Computed values

Q: What does GGA-PBEsol give for tetragonal Cu₂As(100) surface in P4/nmm (7.5 Å thick layer)?
A: The work function is 4.90 eV.

Q: What does GGA-PBEsol give for the (11-20) surface of CdCuSe2 in R3m (8.0 Å film)?
A: The work function is 5.47 eV.

Task: estimate the GGA-PBEsol result for the (001) surface of Cu2Sb-type MnAlGe in P4/nmm (11.7 Å film).
Answer: work function 4.62 eV

Q: What does GGA-PBE give for a thin (11-20)-oriented layer of TiN (approximately 7 Å thick, with Cr on the outermost Ti sites)?
A: The work function is 4.22 eV.

Q: What does r²SCAN give for rhombohedral ScNbC₂(11-20) surface in R-3m (6.4 Å thick layer)?
A: The work function is 3.32 eV.

Q: What does GGA-PBE give for orthorhombic LaAu(010) surface in Cmcm (17.0 Å thick layer)?
A: The work function is 1.85 eV.

Q: What does GGA-PBEsol give for orthorhombic MnFePdNi(110) surface in Pmm2 (8.5 Å thick layer)?
A: The work function is 4.70 eV.

Q: What does GGA-PBE give for tetragonal Zr₂OsCu(110) surface in P4/mmm (6.9 Å thick layer)?
A: The work function is 4.00 eV.

When IrSi (Pnma) is measured, the work function is 5.08 eV (photoemission in UHV).
Task: estimate the revPBE result for MnP-type IrSi(001) surface (9.5 Å thick layer).
Answer: work function 4.66 eV

Q: What does r²SCAN give for a free-standing 2D crystal of InFe₃O₄Cl₄ (remark: not the ground state; doubtful)?
A: The work function is 6.55 eV.

Task: estimate the GGA-PBE result for the (100) surface of MoIrCuAl6 in I4mm (8.0 Å film).
Answer: work function 4.35 eV

Q: What does GGA-PBEsol give for L12 Ni₃Fe(111) surface (8.2 Å thick layer)?
A: The work function is 5.13 eV.

Q: What does GGA-PBE give for orthorhombic CoFe(010) surface in Imma (5.9 Å thick layer)?
A: The work function is 3.91 eV.

Q: What does GGA-PBEsol give for trigonal NbSi₃C₄(11-20) surface in P3m1 (4.7 Å thick layer)?
A: The work function is 4.63 eV.

Q: What does revPBE give for hexagonal WP(11-20) surface in P-6m2 (6.4 Å thick layer)?
A: The work function is 4.31 eV.

Q: What does GGA-PBE give for trigonal GaVC₂(11-20) surface in P3m1 (6.7 Å thick layer)?
A: The work function is 4.14 eV.